Calculated properties

crystal; space group; case; theory; remark; static dielectric constant κ; experiment
Mg2SSeTe2Zn2; Pm, No. 6; -; PBEsol; doubtful; 9; -
CdSe4SiTl2; I-42m, No. 121; -; PBEsol; doubtful; 25; -
chalcopyrite AgGaS2; -; uniaxial [001] strain of +1.5%, laterally clamped; r2SCAN; -; 9; unstrained AgGaS2 (I-42d): static permittivity = 8.41 (average over crystal directions)
CaO6Ta2; C2/m, No. 12; -; PBEsol; -; 14; CaO6Ta2 (phase not stated): static permittivity = 21.2 (ceramic, sintered at 1600 C)
CdClF2Rb; P4mm, No. 99; -; PBEsol; -; 5; -
Rb6H4IBr; C2/m; -; PBEsol; -; 8; -
CdMg3S3Te; R3m, No. 160; -; PBEsol; -; 8; -
Be2HgSSe2; Cmc2_1, No. 36; -; r2SCAN; -; 11; -
ordered Mg0.5Zn0.5Te; P-4m2, No. 115; (001) in-plane biaxial strain of -0.75%; r2SCAN+D4; -; 9; -
At3Ca5P3Sr; Cm, No. 8; P = 4.5 GPa; PBEsol; -; 12; -
CCuNSe; P6_3mc, No. 186; -; r2SCAN+D3(BJ); -; 5; -
CaCs2Mg2S4; C2/m, No. 12; -; r2SCAN; -; 9; -
H6PdRb2; Fm-3m, No. 225; P = 3 GPa; PBEsol; -; 5; -
AlBGaInP4; I-4, No. 82; -; r2SCAN+D3(BJ); -; 11; -
CaAgRhH6; F-43m; -0.75% uniaxial strain along [001]; r2SCAN; -; 11; -
Sr2CdSe2F2; P-4m2; on the lattice of Ba2CdSe2F2; PBEsol; -; 19; -
O12Sc5WY; P1, No. 1; (001) in-plane biaxial strain of -2%; PBEsol; -; 27; -
O3PdSr; P6_322, No. 182; -; r2SCAN+D3(BJ); -; 13; -
Li2SnSrTe4; I-42m, No. 121; -; r2SCAN; doubtful; 12; -
ordered BaS0.5Se0.5; P4/mmm, No. 123; in the unit cell of Sr2SSe; r2SCAN; -; 11; -
ZnAlSbTe; R3m; +2% uniaxial strain along [1-100]; r2SCAN; -; 11; -
AsBe4Na4P3; I4mm, No. 107; P = 6 GPa; r2SCAN+D4; -; 11; -
GeSe4Sr2; Ama2, No. 40; (001) in-plane biaxial strain of -1.5%; PBEsol; -; 12; -
LaLuO6Y2; Pm, No. 6; -; GAM; -; 27; -